Calculated properties

Bi₂CoMnO₆ (space group C2/c) was studied in r²SCAN+U and PBEsol+U, where its static εr equals 47.
SrSn2As2 (space group R-3m) was studied in r²SCAN+rVV10, where its heat of formation equals -0.7 eV per atom.
Na₂Ca₃Al₂F₁₄ (space group I2₁3) was studied in DFT-r2SCAN, where its Frohlich constant for electrons equals 4.91, its electron-polaron binding energy Eb equals 256 meV, its electron polaron effective mass equals 2.2 m0, its Fröhlich coupling constant α for holes equals 33.4 and its ⟨ħω_LO⟩ equals 49 meV.
anapaite (Ca₂Fe(PO₄)₂·4H₂O) was studied in r²SCAN+U and HSE06, where its highest polar LO phonon frequency equals 3346 1/cm.
SrCaSeS (space group R3m) (absolute temperature 300 K) was studied in r²SCAN+rVV10, where its lattice thermal conductivity along the a axis within a single 100 nm grain equals 5.2 W m⁻¹ K⁻¹, its grain-interior phonon thermal conductivity parallel to b at 100 nm grain size equals 5.2 W m⁻¹ K⁻¹ and its single-grain lattice thermal conductivity κl (c axis, 100 nm grain) equals 4.3 W m⁻¹ K⁻¹.
Within DFT-r2SCAN, KLiO (space group Cmce) is found to have a NN Li–O separation of 1.86 Å and a NN K–O separation of 2.80 Å.
Cs₅Nb₂S₄Cl₉ (space group Immm) (absolute temperature 300 K) was studied in r²SCAN+rVV10, where its frequency ω at which the normalized cumulative κL reaches 50% equals 24 1/cm and its frequency ω at which the normalized cumulative κL reaches 90% equals 56 1/cm.
Al4SnS7 (space group Pc) (at 600 K) was studied in DFT-r2SCAN, where its median free path of the heat carriers equals 19 nm, its median group speed of heat-conducting phonon modes equals 2.3 km s⁻¹ and its τ_median of heat-conducting phonons equals 8.0 ps.
Within HSE06+SOC, SrTa2N4 (space group Cmcm) is found to have an undoped Seebeck coefficient α at 600 K (scattering rate ∝ DOS) of -953 μV/K and an undoped Seebeck coefficient α at 900 K (scattering rate ∝ DOS) of -655 μV/K.
Within PBEsol+SOC, ThPd₂Si₂ (space group I4/mmm) is found to have a temperature coefficient of resistivity at 300 K of 0.36 % per K, a ρ(77 K) of 3.1 uOhm cm, an electrical resistivity ρ at 300 K of a 8 nm wire oriented along the most favourable of the three axes of 22 uOhm cm, a current-weighted electron mean free path at 300 K of 8.1 nm, a Drude relaxation time at 300 K of 12 fs and an electronic part of the thermal conductivity at 300 K derived from the electrical resistivity via the W–F law of 41 W m⁻¹ K⁻¹.
Within DFT-r2SCAN, BaTm₂O₄ (space group Pnma) (absolute temperature 600 K) is found to have a lattice thermal conductivity along the a axis within a single 100 nm grain of 2.1 W m⁻¹ K⁻¹, a grain-interior phonon thermal conductivity parallel to b at 100 nm grain size of 4.3 W m⁻¹ K⁻¹ and a single-grain lattice thermal conductivity κl (c axis, 100 nm grain) of 1.9 W m⁻¹ K⁻¹.
Within r²SCAN+SOC, negative charge carriers (e⁻) in Al₂Si₂O₇ (space group C2/c) is found to have a thermoelectric power at 300 K and a carrier density of 1e+18 cm⁻³ of -388 μV/K, a thermoelectric power at 300 K and a carrier density of 1e+19 cm⁻³ of -198 μV/K and a thermoelectric power at 300 K and a carrier density of 1e+20 cm⁻³ of -61 μV/K.
AgPN₂ (space group I4̄2d) was studied in DFT-r2SCAN, where its C11 equals 312 GPa, its C12 equals 118 GPa, its C13 equals 163 GPa, its C33 equals 275 GPa, its C44 equals 112 GPa and its C66 equals 82.0 GPa.
Negative charge carriers (e⁻) in diantimony triselenide (space group R3̄c) was studied in HSE06+SOC, where its thermoelectric power at 900 K and a carrier density of 1e+18 cm⁻³ equals -28 μV/K, its thermoelectric power at 900 K and a carrier density of 1e+19 cm⁻³ equals -151 μV/K, its thermoelectric power at 900 K and a carrier density of 1e+20 cm⁻³ equals -268 μV/K and its thermoelectric power at 900 K and a carrier density of 1e+21 cm⁻³ equals -108 μV/K.
Within HSE06+SOC, electrons in SrGeF6 (space group Fm-3m) is found to have a thermoelectric power at 900 K and a carrier density of 1e+18 cm⁻³ of -574 μV/K, a thermoelectric power at 900 K and a carrier density of 1e+19 cm⁻³ of -377 μV/K and a thermoelectric power at 900 K and a carrier density of 1e+20 cm⁻³ of -189 μV/K.
BiSbTe₃ (space group P2₁/m) was studied in r²SCAN+SOC (remark: The undoped crystal's own electrons and holes change the coefficient by 10 μV/K or more up to 10¹⁸ per cm³ at 300 K, up to 10²⁰ at 600 K and up to 10²⁰ at 900 K, and the second set's often at heavier doping and lower temperature too. Those values, of which some even have their sign reversed, hang on the gap, and on giving electrons and holes the same relaxation time. r2SCAN usually makes a gap too narrow. HSE06 gives these bands a gap of 0.33 eV), where its undoped Seebeck coefficient at 300 K equals -70 μV/K, its undoped Seebeck coefficient at 600 K equals -37 μV/K and its undoped Seebeck coefficient at 900 K equals -22 μV/K.
Within HSE06+SOC, SrBiO3 (space group P21/c) is found to have an undoped Seebeck coefficient α at 600 K (scattering rate ∝ DOS) of -845 μV/K and an undoped Seebeck coefficient α at 900 K (scattering rate ∝ DOS) of -556 μV/K.
Within r²SCAN+SOC, AgAuS (space group P2₁/m) (remark: The undoped crystal's own electrons and holes change the coefficient by 10 μV/K or more up to 10¹⁸ per cm³ at 600 K and up to 10¹⁹ at 900 K, and the second set's often at heavier doping and lower temperature too. Those values, of which some even have their sign reversed, hang on the gap, and on giving electrons and holes the same relaxation time. r2SCAN usually makes a gap too narrow. HSE06 gives these bands a gap of 0.75 eV) is found to have an intrinsic Seebeck coefficient along the direction of highest electrical conductivity at 300 K of -128 μV/K, an intrinsic Seebeck coefficient along the direction of highest electrical conductivity at 600 K of -117 μV/K, an intrinsic Seebeck coefficient along the direction of highest electrical conductivity at 900 K of -105 μV/K, an intrinsic thermopower along the second most conductive direction at 300 K of -541 μV/K, an intrinsic thermopower along the second most conductive direction at 600 K of -232 μV/K and an intrinsic thermopower along the second most conductive direction at 900 K of -149 μV/K.
Valence-band holes in TlNdS₂ (space group R3̄m) was studied in DFT-HSE06, where its thermoelectric power at 300 K and a carrier density of 1e+18 cm⁻³ equals 355 μV/K, its thermoelectric power at 300 K and a carrier density of 1e+19 cm⁻³ equals 170 μV/K and its thermoelectric power at 300 K and a carrier density of 1e+20 cm⁻³ equals 51 μV/K.
Y₆CrSi₂S₁₄ (space group P1) was studied in DFT-r2SCAN, where its √⟨u_a²⟩ of Y at 298 K equals 0.096 Å, its root-mean-square displacement of yttrium atoms along b at 298 K equals 0.085 Å, its rms displacement of Y along c at 298 K equals 0.086 Å, its √⟨u_a²⟩ of Cr at 298 K equals 0.109 Å, its root-mean-square displacement of chromium atoms along b at 298 K equals 0.079 Å and its rms displacement of Cr along c at 298 K equals 0.090 Å.
Valence-band holes in Sr₂ScInS₅ (space group Cmc2₁) was studied in HSE06+SOC, where its thermoelectric power at 600 K and a carrier density of 1e+18 cm⁻³ equals 623 μV/K, its thermoelectric power at 600 K and a carrier density of 1e+19 cm⁻³ equals 426 μV/K, its thermoelectric power at 600 K and a carrier density of 1e+20 cm⁻³ equals 240 μV/K and its thermoelectric power at 600 K and a carrier density of 1e+21 cm⁻³ equals 102 μV/K.
Electrons in baddeleyite-type TiO2 (space group P21/c) was studied in HSE06+SOC, where its thermoelectric power at 300 K and a carrier density of 1e+18 cm⁻³ equals -718 μV/K, its thermoelectric power at 300 K and a carrier density of 1e+19 cm⁻³ equals -520 μV/K, its thermoelectric power at 300 K and a carrier density of 1e+20 cm⁻³ equals -327 μV/K and its thermoelectric power at 300 K and a carrier density of 1e+21 cm⁻³ equals -157 μV/K.
Within DFT-r2SCAN, NaNd₂OsO₆ (space group P2₁/c) is found to have an average volume per atom of 13 Å³/atom. Experiment gives it a volume of 12.94 Å³/atom (294 K, diffraction).
Within HSE06+SOC, negative charge carriers (e⁻) in C₄H₇N₈NaO₃ (space group P1̄) is found to have a thermoelectric power at 300 K and a carrier density of 1e+18 cm⁻³ of -669 μV/K, a thermoelectric power at 300 K and a carrier density of 1e+19 cm⁻³ of -471 μV/K, a thermoelectric power at 300 K and a carrier density of 1e+20 cm⁻³ of -273 μV/K and a thermoelectric power at 300 K and a carrier density of 1e+21 cm⁻³ of -84 μV/K.
Within r²SCAN+SOC, MgHg₂Se₂S (space group Cmc2₁) (remark: The undoped crystal's own electrons and holes change the coefficient by 10 μV/K or more up to 10¹⁸ per cm³ at 900 K, and the second set's often at heavier doping and lower temperature too. Those values hang on the gap, and on giving electrons and holes the same relaxation time. r2SCAN usually makes a gap too narrow. HSE06 gives these bands a gap of 1.21 eV) is found to have an undoped Seebeck coefficient at 600 K of -527 μV/K and an undoped Seebeck coefficient at 900 K of -356 μV/K.
CoTi₄(PO₄)₆ (space group R3̄) (absolute temperature 600 K) was studied in r²SCAN+U, where its lattice thermal conductivity along the a axis within a single 100 nm grain equals 1.8 W m⁻¹ K⁻¹, its grain-interior phonon thermal conductivity parallel to b at 100 nm grain size equals 1.8 W m⁻¹ K⁻¹ and its single-grain lattice thermal conductivity κl (c axis, 100 nm grain) equals 1.5 W m⁻¹ K⁻¹.
rutile manganous fluoride (space group P4₂/mnm) (absolute temperature 300 K) was studied in r²SCAN+U, where its lattice thermal conductivity along the a axis within a single 100 nm grain equals 5.0 W m⁻¹ K⁻¹, its grain-interior phonon thermal conductivity parallel to b at 100 nm grain size equals 5.0 W m⁻¹ K⁻¹ and its single-grain lattice thermal conductivity κl (c axis, 100 nm grain) equals 7.5 W m⁻¹ K⁻¹.
Negative charge carriers (e⁻) in BaTa₆O₁₆ (space group Amm2) was studied in HSE06+SOC, where its peak τ-scaled power factor σS²/τ at 300 K equals 10 ×10¹⁰ W/(m K² s), its peak τ-scaled power factor σS²/τ at 600 K equals 24 ×10¹⁰ W/(m K² s) and its peak τ-scaled power factor σS²/τ at 900 K equals 40 ×10¹⁰ W/(m K² s).
Within HSE06+SOC, electrons in ZnGa2Se2S2 (space group C2) is found to have a (PF/τ)_max (300 K, abs(S) ≥ 100 μV/K) of 1.8 ×10¹⁰ W/(m K² s), a (PF/τ)_max (600 K, abs(S) ≥ 100 μV/K) of 5.0 ×10¹⁰ W/(m K² s) and a (PF/τ)_max (900 K, abs(S) ≥ 100 μV/K) of 13 ×10¹⁰ W/(m K² s).
Zn₂TeS (space group Cm) was studied in r²SCAN+SOC, where its intrinsic σ/τ along the most conductive axis at 900 K equals 0.00054 ×10¹⁸ per Ω m s, its second-largest eigenvalue of the σ/τ tensor at zero doping and 900 K equals 0.00031 ×10¹⁸ per Ω m s and its intrinsic conductivity per relaxation time σ/τ at 900 K along the least conductive axis equals 0.00028 ×10¹⁸ per Ω m s.
Y4OsBr4 (space group C2/c) (at 300 K) was studied in r²SCAN+rVV10, where its wavenumber below which modes carry 50% of the heat in a polycrystal with 100 nm grains equals 41 1/cm and its wavenumber below which modes carry 90% of the heat in a polycrystal with 100 nm grains equals 117 1/cm.
Na₃AuS₂ (space group R3̄c) (absolute temperature 300 K) was studied in DFT-r2SCAN, where its cubic anharmonic force as a percentage of the harmonic force at classical thermal displacements equals 25, its percent of heat-carrying phonon scattering due to four-phonon processes equals 8 and its percentage of lattice thermal conductivity from wave-like tunnelling equals 11.